{"formula": "Na3As-type Na3P(0001)", "case": "8.8 Å thick", "xc": "HSE06@PBE", "remark": "doubtful: the k-mesh, or the interpolation on it, may be too coarse", "electron affinity (EA) [eV]": 2.0}
{"formula": "tetragonal HfO2(100)", "case": "9.0 Å thick", "experimental value": "HfO2 (phase not stated): electron affinity = 2.5 eV", "xc": "SCAN", "electron affinity (EA) [eV]": 1.8}
{"formula": "GaS", "sg": "P-6m2", "case": "sheet, 2 layers", "xc": "HSE06@PBE", "electron affinity (EA) [eV]": 3.6}
{"formula": "Li2ClF(110)", "sg": "P4/mmm", "case": "11.8 Å thick", "xc": "HSE06+D3(BJ)", "electron affinity (EA) [eV]": 1.0}
{"formula": "beta-Si3N4(0001)", "sg": "P63/m", "case": "7.3 Å thick", "experimental value": "Si3N4 (amorphous): electron affinity = 2.1 eV", "xc": "DFT (r2SCAN)", "electron affinity (EA) [eV]": 3.7}
{"formula": "AsSbSe2Te", "sg": "R3m", "case": "2D sheet, 2 monolayers", "xc": "PBE+D3(BJ)", "remark": "doubtful", "electron affinity (EA) [eV]": 4.8}
{"formula": "PdSeO3", "sg": "P21/m", "case": "2D sheet, 1L", "xc": "LAK", "electron affinity (EA) [eV]": 4.0}
{"formula": "rhombohedral YOF(0001)", "sg": "R-3m", "case": "18.8 Å thick", "xc": "DFT (PBE)", "electron affinity (EA) [eV]": 1.5}
{"formula": "GeSi2N4", "sg": "P21/m", "case": "(010) surface, 4.5 Å film", "xc": "HSE06@PBE", "electron affinity (EA) [eV]": 5.0}
{"formula": "wurtzite ZnS(10-10)", "case": "16.2 Å thick", "experimental value": "ZnS (phase not stated): electron affinity = 3.82 eV (300 K)", "xc": "hybrid DFT (HSE06)", "electron affinity (EA) [eV]": 2.9}
{"formula": "Pt4SeS5Te2", "case": "sheet", "xc": "PBE+D3(BJ)", "remark": "doubtful", "electron affinity (EA) [eV]": 4.9}
{"formula": "CsKO", "sg": "F-43m", "case": "(110) surface, 9.3 Å film", "xc": "HSE06@PBE", "electron affinity (EA) [eV]": 1.0}
{"formula": "SnSi3", "sg": "R3m", "case": "(11-20) surface, 10.2 Å film, hydrogen-capped", "xc": "DFT (LDA)", "electron affinity (EA) [eV]": 3.8}
{"formula": "PtSe2", "case": "neutral selenium on the platinum site (SePt) in a sheet, supercell of 36 atoms", "xc": "DFT (PBE)", "electron affinity (EA) [eV]": 4.4}
{"formula": "TaSiC2(11-20)", "sg": "R3m", "case": "6.4 Å thick", "xc": "rev-vdW-DF2", "electron affinity (EA) [eV]": 4.3}
{"formula": "CaV2O6", "sg": "C2/m", "case": "(110) surface, 10.4 Å film", "xc": "DFT (PBE)", "electron affinity (EA) [eV]": 4.8}
{"formula": "CdHgZnS3", "sg": "Cm", "case": "(010) surface, 8.1 Å film", "xc": "PBE+D3", "electron affinity (EA) [eV]": 4.1}
{"formula": "Pb4TeSe3", "case": "2D sheet", "xc": "PBE0@PBE", "electron affinity (EA) [eV]": 2.9}
{"formula": "InN", "sg": "F-43m", "case": "(110) surface, 3.5 Å film", "experimental value": "InN (P63mc): electron affinity = 5.8 eV", "xc": "DFT (PBE)", "electron affinity (EA) [eV]": 4.0}
{"formula": "M'-LuTaO4(010)", "sg": "P2/c", "case": "16.2 Å thick", "xc": "DFT (PBE)", "electron affinity (EA) [eV]": 3.5}
{"formula": "GeSc2SeTe3(100)", "sg": "Imm2", "case": "8.7 Å thick", "xc": "DFT (LDA)", "electron affinity (EA) [eV]": 4.5}
{"formula": "InTe", "sg": "P-6m2", "case": "2D sheet, 2 monolayers", "xc": "SCAN", "electron affinity (EA) [eV]": 4.0}
{"formula": "In2Al2S5O", "sg": "C2", "case": "(100) surface, 4.5 Å film", "xc": "DFT (PBEsol)", "electron affinity (EA) [eV]": 5.1}
{"formula": "Y2O2Te(100)", "sg": "I4/mmm", "case": "7.8 Å thick", "xc": "DFT (r2SCAN)", "electron affinity (EA) [eV]": 1.8}
{"formula": "PbSi2C3(100)", "sg": "Imm2", "case": "6.5 Å thick", "xc": "hybrid DFT (HSE06)", "electron affinity (EA) [eV]": 4.5}
{"formula": "2H-WS2", "case": "2D sheet, 1L", "experimental value": "WS2 (R3m): electron affinity = 3.62 eV (film, 1 layer, inverse photoemission with UPS)", "xc": "r²SCAN+rVV10", "electron affinity (EA) [eV]": 3.9}
{"formula": "La2O2Te(101)", "sg": "I4/mmm", "case": "7.9 Å thick", "xc": "hybrid DFT (HSE06)", "electron affinity (EA) [eV]": 1.1}
{"formula": "GaBP2(11-20)", "sg": "R3m", "case": "7.0 Å thick", "xc": "DFT (r2SCAN)", "electron affinity (EA) [eV]": 4.6}
{"formula": "Ga5As2Sb3", "case": "(100) film, about 8 Å thick ({110} on the underlying cubic axes), with P for the outermost As", "xc": "hybrid DFT (HSE06)", "electron affinity (EA) [eV]": 3.7}
{"formula": "Na3AlGeSe(010)", "sg": "Ima2", "case": "20.6 Å thick", "xc": "DFT (PBEsol)", "electron affinity (EA) [eV]": 2.2}
{"formula": "Cd2ZnS2Se(100)", "sg": "I-4m2", "case": "4.1 Å thick", "xc": "PBE0@PBE", "electron affinity (EA) [eV]": 3.0}
{"formula": "Si2GeSn(11-20)", "sg": "P3m1", "case": "10.3 Å thick hydrogen-passivated film", "xc": "DFT (PBE)", "electron affinity (EA) [eV]": 3.5}